DFT results

tetragonal ordered Ba1.5Sr0.5NiSbO6 (P-4m2, #115) was studied in CHGNet 0.3.0 (machine-learned potential) (remark: without LO-TO splitting), where its highest optical phonon frequency at Γ equals 545 cm-1.
Experiment gives COS (R3m) a highest zone-centre phonon of 2004 cm⁻¹ (film, 65 K, infrared transmission at normal incidence). Within optB88-vdW, rhombohedral COS (R3m, #160) (external pressure of 4.5 GPa) (remark: without LO-TO splitting) is found to have a highest optical phonon frequency at Γ of 1949 cm-1.
Within PET-OMAD-S (machine-learned potential), Cu2GaAlSe4 (Aem2) (remark: without LO-TO splitting) is found to have a highest optical phonon frequency at Γ of 378 cm-1.
Within rev-vdW-DF2, SrClI (C2/m) (remark: without LO-TO splitting) is found to have a highest optical phonon frequency at Γ of 197 cm-1.
orthorhombic ordered Ga0.5Al0.5P0.5Sb0.5 (Pmc21, #26) was studied in PET-OMat-S (machine-learned potential) (remark: without LO-TO splitting), where its highest optical phonon frequency at Γ equals 413 cm-1.
tetragonal GeNbTa (I4/mmm, #139) was studied in PBEsol (remark: without LO-TO splitting), where its highest optical phonon frequency at Γ equals 254 cm-1.
Co2Mn (I4/mcm) was studied in MACE-MPA-0 (machine-learned potential) (remark: without LO-TO splitting), where its highest optical phonon frequency at Γ equals 283 cm-1.
Within PET-OMat-S (machine-learned potential), orthorhombic Co2PdPt (Pmmm, #47) (remark: without LO-TO splitting) is found to have a highest optical phonon frequency at Γ of 213 cm-1.
rhombohedral As4BIn4N (R3m, #160) was studied in PET-OMat-S (machine-learned potential) (remark: without LO-TO splitting), where its highest optical phonon frequency at Γ equals 585 cm-1.
trigonal Hg2MgTe3 (P-3m1, #164) was studied in HISS (remark: without LO-TO splitting), where its highest optical phonon frequency at Γ equals 189 cm-1.
BaPbTi2O6 (Pmm2) was studied in PBEsol (remark: without LO-TO splitting), where its highest optical phonon frequency at Γ equals 765 cm-1.
Within PBEsol, URh2Si2 (P4/nmm) (remark: without LO-TO splitting) is found to have a highest optical phonon frequency at Γ of 434 cm-1.
rhombohedral Hf6Zn7 (R-3m, #166) was studied in MACE-MPA-0 (machine-learned potential) (remark: without LO-TO splitting), where its highest optical phonon frequency at Γ equals 204 cm-1.
cubic Ag2HfO6W (Fm-3m, #225) was studied in PET-OMat-S+D3(BJ) (machine-learned potential) (remark: without LO-TO splitting), where its highest optical phonon frequency at Γ equals 928 cm-1.
Os2BC3 (Fmm2) was studied in PBEsol (remark: without LO-TO splitting), where its highest optical phonon frequency at Γ equals 1349 cm-1.
Within PET-OMat-S (machine-learned potential), trigonal O6Sb2Zn (P-31m, #162) (remark: without LO-TO splitting) is found to have a highest optical phonon frequency at Γ of 623 cm-1.
Within MACE-MPA-0 (machine-learned potential), orthorhombic AuCuIrNi5 (Immm, #71) (remark: without LO-TO splitting) is found to have a highest optical phonon frequency at Γ of 265 cm-1.
tetragonal Br4GeRb2 (I4/mmm, #139) was studied in r²SCAN (remark: without LO-TO splitting), where its highest optical phonon frequency at Γ equals 127 cm-1.
Within Stillinger-Weber (force field), trigonal Cd5HgS3Se3 (P3m1, #156) (remark: without LO-TO splitting) is found to have a highest optical phonon frequency at Γ of 363 cm-1.
Within PET-OMat-S (machine-learned potential), monoclinic ordered Ta0.2Nb0.8Ru (P2/m, #10) (remark: without LO-TO splitting) is found to have a highest optical phonon frequency at Γ of 234 cm-1.
Within PBEsol, orthorhombic C2TiZr2 (Immm, #71) (remark: without LO-TO splitting) is found to have a highest optical phonon frequency at Γ of 613 cm-1.
Within MACE-MPA-0+D3(BJ) (machine-learned potential), monoclinic BiLiO2 (P21/m, #11) (remark: without LO-TO splitting) is found to have a highest optical phonon frequency at Γ of 628 cm-1.
Within LDA, tetragonal Co5Sb2Y2 (P4/mmm, #123) (remark: without LO-TO splitting) is found to have a highest optical phonon frequency at Γ of 284 cm-1.
Within LDA, tetragonal CoPd2Re (I4/mmm, #139) (remark: without LO-TO splitting) is found to have a highest optical phonon frequency at Γ of 284 cm-1.